Crystal  Space group  Case  Theory  Remark  Result  expt.
AgNi2Mn3P3  Amm2  (001) plane strained biaxially by -1.6%  RPBE  -  density of electronic states g(E) within roughly 0.2 eV on either side of the Fermi level 0.614 states/eV per atom; spin polarization near EF -27.02 %; largest single-site spin moment (m_max) 2.229 μB  -
ordered Ta0.5Nb0.5C  R-3m  (0001) plane strained biaxially by +2.25%  DFT (LDA)  -  density of electronic states g(E) within roughly 0.2 eV on either side of the Fermi level 0.340 states/eV per atom; Fermi velocity averaged over the Fermi surface 7.397 10⁵ m/s; E_strain 20.18 meV/atom; mean biaxial stress (tension positive) 13.58 GPa  -
ordered NiGe0.25Si0.75  R3  -  RPBE  -  density of electronic states g(E) within roughly 0.2 eV on either side of the Fermi level 0.381 states/eV per atom  -
PdCo2  Immm  -  PW91  -  density of electronic states g(E) within roughly 0.2 eV on either side of the Fermi level 1.104 states/eV per atom; Fermi velocity averaged over the Fermi surface 2.887 10⁵ m/s; spin polarization near EF -76.23 %; largest single-site spin moment (m_max) 1.802 μB  -
Ni4Co3Fe3  P4mm  uniaxial strain ε = -2% along [001]  DFT-PBE  -  density of electronic states g(E) within roughly 0.2 eV on either side of the Fermi level 0.832 states/eV per atom; spin polarization near EF -60.26 %; largest single-site spin moment (m_max) 2.644 μB; E_strain 2.866 meV/atom; uniaxial stress (tension positive) -3.825 GPa  -
TaWN2  Pmm2  +2% biaxial strain in the (010) plane  DFT-PBE  -  density of electronic states g(E) within roughly 0.2 eV on either side of the Fermi level 0.429 states/eV per atom; Fermi velocity averaged over the Fermi surface 4.817 10⁵ m/s; E_strain 19.31 meV/atom; mean biaxial stress (tension positive) 14.30 GPa  -
SnSeTe  P-3m1  -  PBE+D3(BJ)  -  density of electronic states g(E) within roughly 0.2 eV on either side of the Fermi level 0.456 states/eV per atom  -
MoW6  R-3  (0001) biaxial strain, ε∥ = +4.5%, ε⊥ = 0  DFT-r2SCAN  doubtful  density of electronic states g(E) within roughly 0.2 eV on either side of the Fermi level 0.397 states/eV per atom  -
Li3SeS2  P4/mmm  -  DFT-r2SCAN  -  density of electronic states g(E) within roughly 0.2 eV on either side of the Fermi level 0.286 states/eV per atom  -
ZrY2Ba  P-6m2  -  DFT-r2SCAN  -  density of electronic states g(E) within roughly 0.2 eV on either side of the Fermi level 1.117 states/eV per atom  -
TaSi4C5  P3m1  -  DFT-PBEsol  -  density of electronic states g(E) within roughly 0.2 eV on either side of the Fermi level 0.269 states/eV per atom  -
TiNbSiGe  Pmm2  +2% biaxial strain in the (001) plane, other dimensions held  DFT-PBEsol  -  density of electronic states g(E) within roughly 0.2 eV on either side of the Fermi level 0.576 states/eV per atom; E_strain 15.12 meV/atom; mean biaxial stress (tension positive) 7.573 GPa  -
WP2  C2/m  -  r2SCAN+rVV10  -  density of electronic states g(E) within roughly 0.2 eV on either side of the Fermi level 0.260 states/eV per atom  -
ordered RuGe0.2Si0.8  R-3m  shear strain of +1.2% between the [1-100] and [11-20] directions  DFT-PBE  -  density of electronic states g(E) within roughly 0.2 eV on either side of the Fermi level 0.147 states/eV per atom  -
PtSeTe  -  free-standing 2D crystal, isotropic in-plane strain of +0.5%  DFT (LDA)  -  density of electronic states g(E) within roughly 0.2 eV on either side of the Fermi level 0.309 states/eV per atom  -
ErReAg4  F-43m  -  DFT-PBEsol  -  density of electronic states g(E) within roughly 0.2 eV on either side of the Fermi level 1.433 states/eV per atom; spin polarization near EF -70.95 %; largest single-site spin moment (m_max) 2.543 μB  -
In3Te2S  P-3m1  (0001) plane strained biaxially by -1.5%  WC  -  density of electronic states g(E) within roughly 0.2 eV on either side of the Fermi level 0.412 states/eV per atom  -
Cr3Si  Fm-3m  +2% biaxial strain in the (110) plane  DFT-PBEsol  doubtful  density of electronic states g(E) within roughly 0.2 eV on either side of the Fermi level 0.842 states/eV per atom; Fermi velocity averaged over the Fermi surface 2.672 10⁵ m/s; spin polarization near EF -7.14 %; largest single-site spin moment (m_max) 0.858 μB; E_strain 9.785 meV/atom; mean biaxial stress (tension positive) 7.239 GPa  -
HfC  Fm-3m  on the lattice of TaC  AM05  -  density of electronic states g(E) within roughly 0.2 eV on either side of the Fermi level 0.136 states/eV per atom; polycrystalline shear modulus in the Voigt-Reuss-Hill approximation 248.9 GPa; VRH Young's modulus 616.5 GPa; c11 862.6 GPa; c12 158.3 GPa; c44 196.7 GPa  unstrained HfC (B1 NaCl, Fm-3m): C12 = 114 GPa (298 K), C44 = 180 GPa (298 K); unstrained HfC (Fm-3m): shear modulus = 179 GPa (ceramic, 298 K, self-bonded sintered compact), C11 = 500 GPa; unstrained HfC (rock salt, Fm-3m): Young's modulus = 424 GPa
GeSi3C3Sn  P3m1  -  PBE+D3  -  density of electronic states g(E) within roughly 0.2 eV on either side of the Fermi level 0.145 states/eV per atom  -
PbGeO2Te  I4mm  -  rev-vdW-DF2  -  density of electronic states g(E) within roughly 0.2 eV on either side of the Fermi level 0.445 states/eV per atom  -
Nb2SeTe3  -  sheet, -0.8% uniaxial strain along a shortest lattice vector  DFT-PBEsol  -  density of electronic states g(E) within roughly 0.2 eV on either side of the Fermi level 0.919 states/eV per atom; E_strain 0.461 meV/atom; 2D uniaxial stress σ (positive in tension) -0.249 N/m  -
AlAg  P63/mmc  -  DFT-PBE  -  density of electronic states g(E) within roughly 0.2 eV on either side of the Fermi level 0.324 states/eV per atom; Fermi velocity averaged over the Fermi surface 8.978 10⁵ m/s  -
CaMnFeBi2  I-4m2  -  DFT-PBEsol  -  density of electronic states g(E) within roughly 0.2 eV on either side of the Fermi level 0.759 states/eV per atom; spin polarization near EF 18.59 %; largest single-site spin moment (m_max) 2.929 μB  -